DFT results

We ran PBEsol on Ce2PdIn8 (space group P4/mmm) (+3% uniaxial strain along [100]) and found that its c lattice constant is 11.92 Å, its crystallographic density Dx is 8.194 g/cm^3, its average nearest-neighbor distance is 3.014 Å, its minimum distance from In to its nearest neighbors is 2.756 Å, its longest In bond length in the first coordination shell is 3.332 Å and its mean lateral strain ε_lat is -0.677 %. Measurements on unstrained Ce2PdIn8 (P4/mmm) find a = 4.695, c = 12.21 Å (powder X-ray diffraction).
We ran PBEsol on HoSe (space group I4/mmm) (+2% uniaxial strain along [100]) (remark: doubtful) and found that its c lattice constant is 5.746 Å, its crystallographic density Dx is 8.441 g/cm^3, its average nearest-neighbor distance is 2.873 Å, its longest Ho bond length in the first coordination shell is 2.890 Å and its mean lateral strain ε_lat is -0.529 %.